Simulation summary

According to DFT (PBEsol), Al3 As2 P1 [Imm2, no. 44] (pressurized to 3 GPa) has a V/N of 21.3 A^3/atom.
Experimentally, unstrained Co (P63/mmc) has a volume of 11.08 Å³/atom (diffraction). According to DFT (r2SCAN), hcp Co (+1.2% biaxial strain parallel to (0001)) has a V/N of 10.8 A^3/atom.